{"formula": "SnGaSrH", "sg": "P3m1, trigonal", "case": "in the SrGaGeH lattice", "xc": "revPBE", "remark": "doubtful: the gap is so narrow that the bands may be crossed or inverted", "calculated direct band gap [eV]": 1.260}
{"formula": "w-boron nitride", "xc": "HSE06@PBE", "calculated direct band gap [eV]": 9.927, "experimental value": "BN (hexagonal layered, P63/mmc): smallest direct gap = 6.36 eV (film, 300 K, photocurrent excitation spectroscopy)"}
{"formula": "Al2InSb3", "sg": "P3m1, trigonal", "xc": "HSE06", "calculated direct band gap [eV]": 1.490}
{"formula": "ZnCdSe2", "sg": "P-4m2, tetragonal", "xc": "HSE06@PBE", "calculated direct band gap [eV]": 1.725, "experimental value": "ZnCdSe2 (alloy, F-43m): band gap = 2.1 eV (experimental value quoted from Adachi's 2009 compilation)"}